DFT results

MS2 predicts that SrAg2Al3 in P6/mmm (remark: doubtful: it includes the strain energy of another functional's geometry) has a heat of formation of -0.29 eV/atom.

GGA-PBEsol predicts that Rb2Li3I5 in No. 12 has a heat of formation of -1.48 eV/atom.

r²SCAN predicts that SrGa4O7 in No. 15 has a heat of formation of -2.30 eV/atom.

GAM gives MoCo8 in No. 139 (remark: doubtful: it includes the strain energy of another functional's geometry) a heat of formation of 0.18 eV/atom.

r2SCAN+D3(BJ) predicts that AuCdI3 in No. 12 has a heat of formation of -0.61 eV/atom.

r²SCAN gives GaAlNAs in No. 156 a heat of formation of -0.47 eV/atom.

PET-OMat-S (machine-learned potential) gives Ta2Fe3Ni in No. 166 a heat of formation of -0.22 eV/atom.

GGA-PBEsol gives Mg2Pd3Si in No. 166 a heat of formation of -0.72 eV/atom.

GGA-PBEsol predicts that Cs2Li4AsSb in No. 25 has a heat of formation of -0.58 eV/atom.

DFT-LDA predicts that MgZn7S6Se2 in P3m1 (remark: doubtful: it includes the strain energy of another functional's geometry) has a heat of formation of -0.90 eV/atom.

PBEsol+D3(BJ) gives CsRbMg2Sb2 in No. 99 (remark: doubtful: it includes the strain energy of another functional's geometry) a heat of formation of -0.59 eV/atom.

RPA@r2SCAN predicts that VRuCo2 in No. 123 has a heat of formation of -0.09 eV/atom.

GGA-PBEsol predicts that BaSr in P-6m2 has a heat of formation of 0.01 eV/atom.

GGA-PBEsol gives BaLaCl5 in No. 15 a heat of formation of -2.56 eV/atom.

GGA-PBEsol gives TiZrTa2Ge2 in No. 107 a heat of formation of -0.60 eV/atom.

r²SCAN gives Sr2Zn2Al in No. 71 a heat of formation of -0.26 eV/atom.

DFT-LDA predicts that ZrPtAl in No. 194 (remark: doubtful: it includes the strain energy of another functional's geometry) has a heat of formation of -0.97 eV/atom.

GGA-PBEsol predicts that In3Ga3AlSb7 in R3m has a heat of formation of -0.08 eV/atom.

PBEsol+D3(BJ) predicts that Ba3SiO in No. 74 (remark: doubtful: it includes the strain energy of another functional's geometry) has a heat of formation of -1.31 eV/atom.

r²SCAN predicts that Sr2Cu2PAs in No. 187 has a heat of formation of -0.95 eV/atom.

r²SCAN gives α-PbO2-type CaCl2 a heat of formation of -2.72 eV/atom. As measured, CaCl2 (Pnnm) has a formation enthalpy of -795.4 kJ/mol (quoted from a thermochemical compilation).

PET-OMat-S (machine-learned potential) predicts that Nb2RuNiSn2 in No. 122 has a heat of formation of -0.25 eV/atom.

AM05 gives Au2B in Pnnm (remark: doubtful: it includes the strain energy of another functional's geometry) a heat of formation of 0.49 eV/atom.

PBEsol+D3(BJ) predicts that Zn7S6Te in Imm2 (remark: doubtful: it includes the strain energy of another functional's geometry) has a heat of formation of -0.78 eV/atom.

SCAN gives Mg3In2 in No. 164 a heat of formation of -0.10 eV/atom.

DFT-LDA gives Y2Zn2AsSbO2 in P4mm (remark: doubtful: it includes the strain energy of another functional's geometry) a heat of formation of -1.92 eV/atom.

BEEF-vdW predicts that TiRh5 in No. 65 has a heat of formation of -0.40 eV/atom.

SCAN gives ScZnGaIn in Pmmm (remark: doubtful: it includes the strain energy of another functional's geometry) a heat of formation of -0.49 eV/atom.

HSE predicts that Ca2NiAuIn4 in No. 38 has a heat of formation of -0.50 eV/atom.

DFT-LDA gives YCr2GeSi in No. 107 (remark: not the ground state; doubtful: it includes the strain energy of another functional's geometry) a heat of formation of -0.39 eV/atom.

PET-OMat-S (machine-learned potential) predicts that CdAl4As4Se in No. 160 has a heat of formation of -0.50 eV/atom.

MACE-MPA-0 (machine-learned potential) gives BaSrPtBr in P21/m a heat of formation of -1.32 eV/atom.